PBEsol predicts that MoZrTi₂C₄ (Pmmm) (remark: without LO-TO splitting) has a top optical phonon of 708 cm-1. MACE-MPA-0 (machine-learned potential) gives Co₂CaGe₂ (I4/mmm) (remark: without LO-TO splitting) a top optical phonon of 263 cm-1. r2SCAN predicts that KNa2BiBr6 (R3) (-0.8% biaxial strain in the (0001) plane) has a volume of 33.6 Å³/atom. MACE-MPA-0 (machine-learned potential) predicts that Hf₂TaZr (Fm-3m) (remark: without LO-TO splitting) has a top optical phonon of 104 cm-1. PBEsol gives In₃Zn₃Pt₂PdZr₃ (Imm2) (at a pressure of 10 GPa) a density of states within about 0.4 eV of the Fermi level of 0.354 states/eV per atom. rVV10 gives PbAl₃Ta₂ (Fmmm) a density of states within about 0.2 eV of the Fermi level of 0.382 states/eV per atom. HSE06 gives Al2B5N6P (R3m) (remark: doubtful) a theoretical smallest direct gap of 2.139 eV. PBEsol predicts that InKLi₂Cl₆ (R-3) has a shear modulus (Hill average) of 8.74 GPa, a Young's modulus (Hill average) of 22.26 GPa, a Poisson's ratio (Hill average) of 0.273, a longitudinal speed of sound in a polycrystal of 3.397 km/s and a transverse speed of sound in a polycrystal of 1.898 km/s. HSE06 gives Nb5W (C2/m) a volume of 17.4 Å³/atom. PBEsol gives B₄AlSb₃As₂ (Imm2) a density of states within about 0.2 eV of the Fermi level of 0.087 states/eV per atom. MACE-MPA-0 (machine-learned potential) predicts that Cu₃MgB (Pm-3m) (remark: without LO-TO splitting) has a top optical phonon of 567 cm-1. PBEsol predicts that Ta3Tl (P4/mmm) (remark: without LO-TO splitting) has a top optical phonon of 183 cm-1. PET-MAD-S 1.6+D3(BJ) (machine-learned potential) predicts that Fr2Li3I2Br3 (C2/m) has a bulk modulus of 15 GPa. PBEsol gives Hg₄ZnBeTeSe₅ (Cm) a shear modulus (Hill average) of 18.77 GPa, a Young's modulus (Hill average) of 50.46 GPa, a highest zone-centre vibration of the computed cell of 444.2 cm⁻¹, an energy of mixing from Be2Hg4TeSe5 and Zn2Hg4TeSe5 in the Cm structure of 8.049 meV/atom, a Poisson's ratio (Hill average) of 0.344 and a longitudinal speed of sound in a polycrystal of 3.266 km/s. r2SCAN predicts that lonsdaleite silicon ((0001) plane strained biaxially by -1.5%) has a lattice constant a of 3.772 Å, a lattice constant c of 6.368 Å, a density of 2.378 g/cm³, a mean distance to the nearest neighbour of 2.327 Å, a shortest distance from Si to its first shell of neighbours of 2.327 Å and a longest distance from Si to its first shell of neighbours of 2.364 Å. Measurements on unstrained Si (Fd-3m) find a density of 2.34 g/cm³ (approximate). Measurements on unstrained Si (δ-Si, α-La type, P63/mmc) find a = 3.8, c = 6.28 Å (decompressed from β-Si). PBEsol predicts that YGa4AlN6 (P3m1) (remark: without LO-TO splitting) has a top optical phonon of 756 cm-1. HSE06 predicts that In2Ge2ScGaS6 (C2) has a volume of 22.1 Å³/atom. r2SCAN predicts that NiGdAs (P6₃/mmc) has a density of states within about 0.2 eV of the Fermi level of 0.353 states/eV per atom, a spin polarisation near the Fermi level of 42.67 %, a shear modulus (Hill average) of 52.74 GPa, a Young's modulus (Hill average) of 137.0 GPa, an elastic constant C11 of 211.4 GPa and an elastic constant C12 of 105.2 GPa. SOGGA gives wurtzite CdO (P63mc) (-1% uniaxial strain along [1-100]) (remark: without LO-TO splitting) a top optical phonon of 436 cm-1. When unstrained CdO (rocksalt, Fm-3m) is measured, the highest zone-centre phonon is 262 cm⁻¹ (infrared measurements). PET-MAD-S 1.6+D3(BJ) (machine-learned potential) gives CaGeF₆ (Fm-3m) a bulk modulus of 66 GPa. r2SCAN predicts that infinite-layer CuSrO₂ (P4/mmm) (uniaxially strained by +2.4% along [110]) has a phonon-limited resistivity at 300 K of 13.1 μΩ cm. r2SCAN gives In₂H₂I₃Br (Fmm2) a mean electron mass of 0.28 m_e. TM gives TaNb2C3 (P-62c) a density of states within about 0.4 eV of the Fermi level of 0.582 states/eV per atom. PBEsol predicts that La₄Se₃O₄ (Amm2) ((010) plane strained biaxially by -2.4%) (remark: without LO-TO splitting) has a top optical phonon of 490 cm-1. PBEsol predicts that AgPd₃Fe₂ (P4/mmm) has a volume of 14.0 Å³/atom. PET-MAD-S 1.6 (machine-learned potential) gives Pb₂Zn₄Se₄TeS (Cm) (in the unit cell of Zn₄Hg₂Se₄TeS) (remark: without LO-TO splitting) a top optical phonon of 273 cm-1. r2SCAN gives ZrCaN₂ (R-3m) a volume of 13.3 Å³/atom. HSE06 gives CuNa₂AsSe₄ (I-42m) a theoretical smallest direct gap of 1.036 eV. LAK gives GaMnV (I4mm) (uniaxially strained by -1.5% along [001]) a volume of 13.0 Å³/atom. PBEsol predicts that BiTaO₅ (P4/n) (remark: doubtful: two programs disagree under PBEsol) has a static permittivity of 78.6. r2SCAN gives GaPdRhCa₂ (Imm2) a theoretical band gap of 0.00 eV. r2SCAN predicts that CsSbBr₆ (R-3) (in the unit cell of CsSbCl₆) (remark: without LO-TO splitting) has a top optical phonon of 229 cm-1.